DFT results

1. TlCuS (P4/nmm), sheet, 1 layer: hybrid DFT (HSE06) theoretical E_g 1.42 eV
2. Ag4 Pd1 Sn1 (C2, no. 5): DFT (PBEsol) cell volume per atom 17.1 Å³ per atom
3. RhNbSe2Te2 (Pm), S substituting for Se (next to 2 Nb and 1 Rh), 1 in 8: rev-vdW-DF2 length of lattice vector a 6.155 angstrom, b lattice parameter 3.642 angstrom, c 6.336 angstrom, average distance from the dopant site to its 3 nearest neighbors 2.433 angstrom, volumetric strain based on volume per atom -0.504 %
4. Cr1 Ir1 Pt2 (P4/mmm, no. 123), neutral vacant iridium site (VIr), 32-atom cell: DFT (r2SCAN) near-Fermi-level density of states (DOS, window half-width ≈ 0.4 eV) 0.948 states/eV per atom, near-E_F spin polarization 46.84 %, total spin magnetic moment of the cell 19.6 μB, highest spin moment of any atom 2.990 μB
5. Ge1 Hf1 Ta1 (P4/nmm, no. 129), (0 0 1)-oriented surface, 14.8 Å film: PET-OMat-S (machine-learned potential) surface energy 1.65 J/m2
6. Sn2 Te8 Ti1 Zr1 (C2/m, no. 12): SCAN+rVV10 near-Fermi-level density of states (DOS, window half-width ≈ 0.4 eV) 0.464 states/eV per atom
7. distrontium stannate (P42/ncm, no. 138), tungsten replacing tin (WSn), 1 in 4: hybrid DFT (HSE06) theoretical maximum gap around the Fermi energy 2.896 eV, theoretical gap between the highest occupied and lowest unoccupied levels 1.055 eV, total spin magnetic moment of the cell 2 μB, highest spin moment of any atom 1.049 μB [measured: undoped Sr2SnO4 (Cmce): optical gap 4.6 eV (roughly, at an unstated temperature, by optical absorption)]
8. Fe1 O8 Sb1 Sr4 (Cmmm, no. 65), nitrogen replacing oxygen (NO) (next to 1 Fe), 1 in 16: DFT (r2SCAN) (remark: not the ground state) substitutional energy 4.43 eV
9. ordered Sn0.0625Ge0.375Si0.5625 (Pm, no. 6), neutral antisite tin on the silicon sublattice (SnSi) (site 2 of 9), 32-atom cell, from the pure elements: rev-vdW-DF2 (remark: doubtful: it includes the strain energy of another functional's geometry) defect formation energy 0.76 eV
10. Fe4 Ni5 (I4/mmm, no. 139): DFT (r2SCAN) cell volume per atom 11.2 Å³ per atom
11. YHfCoAs2 (P63mc): DFT (r2SCAN) cell volume per atom 18.7 Å³ per atom
12. Mo1 Si4 Ti1 (C2/m, no. 12), (0 0 1)-oriented surface, 7.1 Å film: hybrid DFT (HSE06) theoretical E_g 0.00 eV
13. Mo1 Ta1 V1, thin (100)-oriented layer, about 8 Å thick (on the ordered crystal's own axes): DFT (r2SCAN) theoretical E_g 0.00 eV
14. Ge3 O2 Sc4 Y2 (I4/mmm, no. 139), silicon replacing germanium (SiGe) (9-fold site), 16.7% Si: DFT (r2SCAN) length of lattice vector a 4.256 angstrom, c 22.85 angstrom, average distance from the dopant site to its 9 nearest neighbors 3.025 angstrom, volumetric strain based on volume per atom -0.186 %
15. P2 S6 Ti1 (R3, no. 146): r2SCANh theoretical maximum gap around the Fermi energy 2.099 eV, theoretical gap between the highest occupied and lowest unoccupied levels 2.099 eV
16. Mg1 Pb1 Se3 Sn1 (P3m1, no. 156), neutral antisite lead on the selenium sublattice (PbSe) (next to 3 Mg and 3 Sn), 54-atom cell: DFT (PBEsol) (remark: doubtful: the moment doesn't fit the electron count, so bands are partly filled on this k-mesh) total spin magnetic moment of the cell 0.994 μB, highest spin moment of any atom 0.165 μB
17. La2AgAu3Sn4 (P-4m2), neutral Ag-on-Sn antisite (site 2 of 3), 30-atom cell: DFT (r2SCAN) average displacement of first-nearest-neighbor atoms away from the defect site 0.050 angstrom, displacement d_max of the most displaced host atom 0.143 angstrom
18. Mn1 V3 Zr2 (R-3m, no. 166), niobium replacing zirconium (Nb_Zr), 1 in 8: r2SCAN+rVV10+SOC near-Fermi-level density of states (DOS, window half-width ≈ 0.4 eV) 0.990 states/eV per atom
19. Ge3 Hf1 Si1 W1 (C2, no. 5): DFT (r2SCAN) near-Fermi-level density of states (DOS, window half-width ≈ 0.4 eV) 0.263 states/eV per atom
20. CuAu-ordered copper indium disulfide: DFT (r2SCAN) median energy of optical excitations 4.658 eV
21. Ga3 S2 Se1 (Cm, no. 8), 2D sheet, 1 layer: r2SCAN+D3(BJ) E_form -0.72 eV per atom
22. Cd1 In2 S2 Se2 (C2, no. 5), neutral vacant indium site (VIn) (site 1 of 2), 35-atom cell: DFT (PBEsol) total spin magnetic moment of the cell 1 μB, highest spin moment of any atom 0.134 μB
23. Nb1 Pt9 Sc2 (P4/mmm, no. 123), hafnium replacing scandium (HfSc), 1 in 4: hybrid DFT (HSE06) near-Fermi-level density of states (DOS, window half-width ≈ 0.4 eV) 0.211 states/eV per atom
24. Ca1 In6 Sn1 (P4/mmm, no. 123), neutral vacant indium site (VIn) (site 2 of 2), 32-atom cell, from the pure elements: DFT-LDA (remark: doubtful: it includes the strain energy of another functional's geometry) defect formation energy 0.87 eV
25. Mg1 S2 Se2 Zn3 (P3m1, no. 156): DFT (r2SCAN) length of lattice vector a 3.952 angstrom, c 25.92 angstrom
26. B1 C2 Cs1 F8 (P21/m, no. 11), (0 1 0)-oriented surface, 7.5 Å film: DFT (r2SCAN) EA 0.78 eV
27. Co2 Ni1 Si2 Ti1 (Pmn21, no. 31), (1 0 0)-oriented surface, 3.6 Å film: HISS ionization potential 3.93 eV
28. scheelite-type scandium orthovanadate (I41/a, no. 88), (1 0 1)-oriented surface, 8.8 Å film: hybrid DFT (HSE06) theoretical E_g 4.39 eV [measured: bulk ScVO4 (I41/amd): optical gap 3.49 eV (77 K, lowest band of the luminescence excitation spectrum)]
29. Al1 Co2 Sb1 Ta2 (I-42d, no. 122), (1 1 0)-oriented surface, 6.1 Å film: hybrid DFT (HSE06) (remark: doubtful: it includes the strain energy of another functional's geometry) surface energy 2.60 J/m2
30. YMn2Ga4 (I4/mmm), (101) surface, 12.1 Å film: hybrid DFT (HSE06) theoretical E_g 0.00 eV
31. potassium metaniobate (Amm2, no. 38): DFT (r2SCAN) theoretical maximum gap around the Fermi energy 2.498 eV, theoretical gap between the highest occupied and lowest unoccupied levels 2.498 eV
32. Fe2 Rh1 Zr3 (P4/mmm, no. 123), (1 1 0)-oriented surface, 9.0 Å film: DFT (r2SCAN) near-Fermi-level density of states (DOS, window half-width ≈ 0.2 eV) 0.820 states/eV per atom, near-E_F spin polarization -39.33 %, highest spin moment of any atom 2.488 μB